With DFT (PBEsol), we obtain for MgHgZn2TeSe3 [Cm] a calculated lowest direct bandgap of 0.791 eV.

Calculations on Cs2TeI6 [Fm-3m] with DD-RSH-CAM yield a calculated lowest direct bandgap of 2.758 eV.

Calculations on Y4HfZr3O14 [R-3m] (+3% biaxial strain in the (0001) plane) with WC yield a calculated lowest direct bandgap of 2.915 eV.

With HSE06 hybrid DFT, we obtain for BaNiO3 [P63mc] a calculated lowest direct bandgap of 3.091 eV.

As measured, unstrained ZnS (cubic, F-43m) has a band gap of 3.68 eV (298 K). Calculations on 10H-ZnS (+2.25% shear strain between [11-20] and [1-100]) with GW (G0W0@r2SCAN) (remark: doubtful: the k-mesh, or the interpolation on it, may be too coarse) yield a calculated lowest direct bandgap of 3.537 eV.

Calculations on Hg2Zn6SeSTe6 [Cm] with HSE06 hybrid DFT yield a calculated lowest direct bandgap of 1.016 eV.

With r2SCAN meta-GGA, we obtain for Zn4SiGe3O12 [Cm] a calculated lowest direct bandgap of 3.316 eV.

With HSE06 hybrid DFT, we obtain for In3Al3P2As4 [P3m1] (+1.5% biaxial strain in the (0001) plane, other dimensions held) a calculated lowest direct bandgap of 1.254 eV, a directionally averaged hole effective mass (harmonic mean) of 0.216 mₑ, a total energy per atom referenced to zero strain of 5.648 meV atom⁻¹ and an average in-plane stress (tensile positive) of 2.405 GPa.

With HSE06 hybrid DFT, we obtain for wolframite-type InVO4 a calculated lowest direct bandgap of 3.030 eV.

Calculations on Cd6TiO8 [Fm-3m] with r2SCAN meta-GGA yield a calculated lowest direct bandgap of 0.766 eV.

Calculations on C6H3Cl2NO2 [P21/m] with GW (G0W0@r2SCAN) yield a calculated lowest direct bandgap of 5.407 eV.

With HSE06 hybrid DFT, we obtain for BeMg3SeTe3 [Amm2] a calculated lowest direct bandgap of 2.929 eV and a directionally averaged hole effective mass (harmonic mean) of 0.415 mₑ.

Measurements on unstrained MgNb2O6 (Pbcn) find an optical gap of 4.2 eV (single crystal, 15 K, optical absorption edge). Calculations on MgNb2O6 [P-31m] (on the lattice of MgV2O6) with evGW0@PBEsol yield a calculated lowest direct bandgap of 5.209 eV.

With evGW0@r2SCAN, we obtain for MgZn2HgS4 [I-4] a calculated lowest direct bandgap of 2.988 eV.

Calculations on hexachlorobenzene (C6Cl6) with rVV10 yield a calculated lowest direct bandgap of 3.090 eV.

With DD-r2SCANH, we obtain for K2PbAs2 [Ibam] a calculated lowest direct bandgap of 1.349 eV.